## cubic CoPt3 intermetallic (space group #221)
hybrid DFT (HSE06) results
net magnetization: 0.74 μB/atom
measured: saturation moment per atom 0.7 μB

## rhombohedral vanadium gallium fluoride (VGaF6) (space group #148), (0001) plane strained biaxially by +2.25%, remaining dimensions unchanged
LDA+U results
net magnetization: 0.25 μB/atom

## Sr2MnZnO2Se2 (space group Cm), on the lattice of Sr2MnZnO2S2
DFT (r2SCAN) results
net magnetization: 0.00 μB/atom

## tetragonal copper iron iodide (Cu2FeI4) (space group #121)
LDA+U results
net magnetization: 0.00 μB/atom